Calculated properties

triclinic PdIn7Se20 in P1 by HSE06 → computed smallest direct band-gap energy Eg,dir 1.16 eV
triclinic Li7NbO6 in P1 by HSE06 → computed smallest direct band-gap energy Eg,dir 5.62 eV, bandgap calculated with spin–orbit coupling (SOC) 5.42 eV
monoclinic HfV3O9 in Cc by r²SCAN+U → computed smallest direct band-gap energy Eg,dir 0.83 eV
tetragonal Tl2SnSe5 in I4/mcm by HSE06 → computed smallest direct band-gap energy Eg,dir 0.93 eV, bandgap calculated with spin–orbit coupling (SOC) 0.86 eV
orthorhombic CsAuTe in Pmma by HSE06 → computed smallest direct band-gap energy Eg,dir 1.78 eV
La2I3Cl3 in P-6 by HSE06 → computed smallest direct band-gap energy Eg,dir 3.85 eV, bandgap calculated with spin–orbit coupling (SOC) 3.55 eV
monoclinic RbC3O3 (dirubidium rhodizonate) in C2/m by HSE06 → computed smallest direct band-gap energy Eg,dir 1.42 eV, bandgap calculated with spin–orbit coupling (SOC) 1.42 eV
cubic zinc monoselenide by HSE06+D3 → computed smallest direct band-gap energy Eg,dir 2.53 eV, bandgap calculated with spin–orbit coupling (SOC) 2.38 eV, ρ_calc 5.40 g/cm3, formation energy ΔEcp relative to the most competing phases -466 meV atom⁻¹; vs lab value: band gap = 2.8 eV (bulk), band gap = 2.8 eV (cubic), density = 5.264 g/cm³ (cubic, single crystal, 300 K)
delafossite silver aluminium oxide in R-3m by HSE06 → computed smallest direct band-gap energy Eg,dir 4.16 eV, bandgap calculated with spin–orbit coupling (SOC) 2.83 eV, ρ_calc 6.28 g/cm3, formation energy ΔEcp relative to the most competing phases -32 meV atom⁻¹; vs lab value: band gap = 3.2 eV (3-layer polytype, powder, diffuse reflectance)
triclinic Y3Ru(PO4)4 in P1 by HSE06 → computed smallest direct band-gap energy Eg,dir 3.27 eV
orthorhombic Ti2VO4 in Fdd2 by HSE06 → computed smallest direct band-gap energy Eg,dir 1.51 eV, ρ_calc 4.77 g/cm3, formation energy ΔEcp relative to the most competing phases 29 meV atom⁻¹
farringtonite magnesium orthophosphate in P2_1/c by HSE06 → computed smallest direct band-gap energy Eg,dir 7.21 eV
orthorhombic SrSn2O3 in Pcca by HSE06 → computed smallest direct band-gap energy Eg,dir 3.00 eV, bandgap calculated with spin–orbit coupling (SOC) 2.77 eV
monoclinic LaMoO4 in C2/c by HSE06 → computed smallest direct band-gap energy Eg,dir 1.43 eV, ρ_calc 6.06 g/cm3
orthorhombic C4H6O2N4 in Cmcm by HSE06 → computed smallest direct band-gap energy Eg,dir 6.56 eV
hexagonal InTa7O19 in P-6c2 by HSE06 → computed smallest direct band-gap energy Eg,dir 3.65 eV, bandgap calculated with spin–orbit coupling (SOC) 3.57 eV
SrGe2 in Pnma by HSE06 → computed smallest direct band-gap energy Eg,dir 1.04 eV, bandgap calculated with spin–orbit coupling (SOC) 0.77 eV
alpha-YPS by HSE06 → computed smallest direct band-gap energy Eg,dir 6.68 eV, bandgap calculated with spin–orbit coupling (SOC) 6.54 eV
Ga4Al2O9 in P-3c1 by HSE06 → computed smallest direct band-gap energy Eg,dir 5.73 eV, ρ_calc 5.72 g/cm3, formation energy ΔEcp relative to the most competing phases 27 meV atom⁻¹
PtS in P42/mmc by HSE06 → computed smallest direct band-gap energy Eg,dir 1.76 eV; vs lab value: optical gap = 0.8 eV (tetragonal, B17, polycrystal)
cubic Bi4Ge3O12 (bismuth orthogermanate) in I-43d by HSE06 → computed smallest direct band-gap energy Eg,dir 5.01 eV; vs lab value: band gap = 4.1 eV (eulytite, 298 K, approximate value)
rhombohedral Mn3WO6 in R-3 by r²SCANh → computed smallest direct band-gap energy Eg,dir 2.52 eV, bandgap calculated with spin–orbit coupling (SOC) 2.44 eV, ρ_calc 6.28 g/cm3, formation energy ΔEcp relative to the most competing phases 15 meV atom⁻¹
trigonal Bi2In2Se5 in P-3m1 by HSE06 → computed smallest direct band-gap energy Eg,dir 0.75 eV, bandgap calculated with spin–orbit coupling (SOC) 0.14 eV
triclinic Cu2ZnSiTeS3 in P1 by HSE06 → computed smallest direct band-gap energy Eg,dir 2.32 eV, bandgap calculated with spin–orbit coupling (SOC) 2.26 eV
Al2TeSe2 in I41md by HSE06 → computed smallest direct band-gap energy Eg,dir 3.40 eV
monoclinic NdSbO4 (neodymium orthoantimonate) in P2_1/c by HSE06 (remark: 4f levels left out) → computed smallest direct band-gap energy Eg,dir 4.15 eV, bandgap calculated with spin–orbit coupling (SOC) 4.11 eV
rhombohedral ZnInAsSe in R3m by HSE06 → computed smallest direct band-gap energy Eg,dir 0.95 eV, ρ_calc 5.32 g/cm3, formation energy ΔEcp relative to the most competing phases 46 meV atom⁻¹
vacancy-ordered double perovskite cesium hexabromostannate(IV) in Fm-3m by HSE06 → computed smallest direct band-gap energy Eg,dir 2.50 eV, bandgap calculated with spin–orbit coupling (SOC) 2.39 eV
tetragonal AlTa2O6 in P4_2/mnm by HSE06 → computed smallest direct band-gap energy Eg,dir 1.54 eV, bandgap calculated with spin–orbit coupling (SOC) 1.44 eV
monoclinic Bi3InTa4O16 in P2 by HSE06 → computed smallest direct band-gap energy Eg,dir 4.22 eV
orthorhombic La2Ga4O9 in Pbam by HSE06 → computed smallest direct band-gap energy Eg,dir 4.53 eV
Ba2Ga2O5 in Pbca by HSE06 → computed smallest direct band-gap energy Eg,dir 4.83 eV